Simulation summary

compound	space group	case	measured	method	remark	result
tetragonal HgCd<sub>4</sub>Se<sub>5</sub>	I-4	-	-	r2SCAN	-	cell volume per atom 29 Å³/atom
trigonal AlRbGeBr<sub>6</sub>	P312	-	-	r2SCAN	without LO-TO splitting	maximum zone-center phonon frequency (no LO-TO splitting) 290 cm^-1
rhombohedral FeMn<sub>3</sub>Sc<sub>2</sub>	R-3m	-	-	RPA@PBEsol	doubtful: it includes the strain energy of another functional's geometry	enthalpy of formation -0.1 eV per atom
monoclinic CdRuSrBaO<sub>6</sub>	Cm	-	-	v2-sregTM	-	net magnetization 0.2 μB per atom
Cu3Au-type Ir<sub>3</sub>Ti	-	(111) biaxial strain, ε = +1%	-	r2SCAN	without LO-TO splitting	maximum zone-center phonon frequency (no LO-TO splitting) 209 cm^-1
trigonal Zn<sub>2</sub>CdS<sub>3</sub>	P3m1	(11-20) biaxial strain, ε = +2.4%	-	Stillinger-Weber (force field)	-	strain energy 9.742 meV per atom; avg. in-plane stress (+ = tension) 2.875 GPa
orthorhombic tin monoxide (SnO)	Pmn2<sub>1</sub>	+1.2% [100]/[001] shear strain	unstrained SnO (P4/nmm): smallest direct gap = 2.27 eV	rev-vdW-DF2	doubtful: it relaxed to a cell whose proportions differ from the given one's by over 8%	calculated minimum direct band gap 2.103 eV
rhombohedral InTi<sub>2</sub>N	R-3m	-	-	OFR2	-	enthalpy of formation -1.2 eV per atom
monoclinic CuMgKSe<sub>2</sub>	P2/c	under 6 GPa	-	r2SCAN	doubtful: two programs disagree under PBEsol	wavenumber of the lowest-lying optical phonon at the Brillouin zone centre (negative if imaginary) -48.95 cm^-1
B19 AuTi martensite	-	(001) biaxial strain, ε = +1.5%	unstrained AuTi (orthorhombic Pmma): ordered moment = 0.15 μB (for Ti, neutron diffraction)	HSE06	-	spin polarization around the Fermi energy -20.54 %; maximum site-projected spin moment 1.123 μB; strain energy 5.212 meV per atom; avg. in-plane stress (+ = tension) 2.996 GPa
tetragonal MgBaPF	P4/nmm	-	-	r2SCAN	-	wavenumber of the lowest-lying optical phonon at the Brillouin zone centre (negative if imaginary) 77.33 cm^-1; mean clamped-ion dielectric constant 5.079; n<sub>avg</sub> (long-wavelength limit, mean over directions) 2.254; birefringence (n<sub>e</sub> − n<sub>o</sub>) -0.283
BiSI	P3m1	-	BiSI (Pnma): highest zone-centre phonon = 284 cm⁻¹ (film, Raman)	vdW-DF3-opt1	without LO-TO splitting	maximum zone-center phonon frequency (no LO-TO splitting) 235 cm^-1
Rb3CdH5	I4/mcm	+1.6% biaxial strain in the (001) plane	-	r2SCAN	-	ε<sub>zz</sub> (z normal to the (001) plane) -1.090 %
NbSn2PtSe8	P2/m	-	-	r2SCAN+D3(BJ)	-	cell volume per atom 25 Å³/atom
cubic RhAsSe	P2<sub>1</sub>3	-	-	TM	-	calculated energy band gap 1.0 eV
trigonal AlInScN<sub>3</sub>	P3m1	ε<sub>biax</sub> = +2% in the (0001) plane, all other strains zero	-	GW (G0W0@r2SCAN)	-	calculated energy band gap 3.0 eV
rhombohedral KBrCl<sub>2</sub>	R-3m	-	-	PBEsol	-	bulk elastic modulus 14 GPa
cubic RhRuMnHf	F-43m	-	-	r2SCAN	-	wavenumber of the lowest-lying optical phonon at the Brillouin zone centre (negative if imaginary) 156.3 cm^-1
Bi3 La3 Lu1 Sb3 Y2	Cm	-	-	HSE06	-	cell volume per atom 33 Å³/atom
tetragonal Ti<sub>2</sub>Ge	I4/mmm	-	-	LDA (VWN)	-	density of states N(E) averaged over approximately E<sub>F</sub> ± 0.2 eV 0.710 states/eV per atom; average band velocity magnitude at E<sub>F</sub> 2.209 10⁵ m/s
trigonal SnGaSb	P-3m1	-	-	OFR2	-	cell volume per atom 31 Å³/atom
tetragonal Au<sub>3</sub>W<sub>2</sub>Nb	P4/mmm	-	-	r2SCAN	-	density of states N(E) averaged over approximately E<sub>F</sub> ± 0.2 eV 0.778 states/eV per atom; free-carrier plasma energy averaged over all directions 6.644 eV; Drude ħω_p (ab-plane component) 7.327 eV; orientationally averaged ρλ figure of merit 6.995 10⁻¹⁶ Ω m²; product of resistivity and electron mean free path in the ab plane 5.447 10⁻¹⁶ Ω m²
tetragonal CsO<sub>4</sub>I	I4<sub>1</sub>/amd	-	-	SG4	-	m<sub>e</sub>* 0.72 m0
orthorhombic Al<sub>3</sub>BP<sub>4</sub>	Pmm2	-	-	PET-OMAD-S (machine-learned potential)	-	enthalpy of formation -0.4 eV per atom
LiTiPdAl	F-43m	-	-	r2SCAN	-	mass per unit volume 5.441 g/cm^3; ⟨d<sub>NN</sub>⟩ 2.652 Å; a 6.125 Å; average nearest-neighbor distance at the 8-coordinate Ti site 2.652 Å
cubic InPdZrLi	F-43m	-	-	mTASK	doubtful	m<sub>e</sub>* 1.13 m0
Ga3AlPSb3	Cm	-2% biaxial strain in the (010) plane	-	r2SCAN	-	strain energy 8.975 meV per atom; avg. in-plane stress (+ = tension) -2.743 GPa
rhombohedral Cu<sub>3</sub>La	R-3m	-	-	PET-OMat-S (machine-learned potential)	-	cell volume per atom 19 Å³/atom
In1 S1 Sc1 Se3 Zn1	P1	-	-	PBEsol	-	bulk elastic modulus 29 GPa
monoclinic Si<sub>2</sub>SeS<sub>2</sub>	Cc	-	-	revPBE0	-	calculated energy band gap 3.6 eV
cubic Fe<sub>4</sub>TiMg	F-43m	-	-	r2SCAN	doubtful	cell volume per atom 14 Å³/atom
cubic SnInSb	F-43m	same cell size and shape as AgSnSb	-	r2SCAN	-	density of states N(E) averaged over approximately E<sub>F</sub> ± 0.2 eV 0.552 states/eV per atom; average band velocity magnitude at E<sub>F</sub> 12.05 10⁵ m/s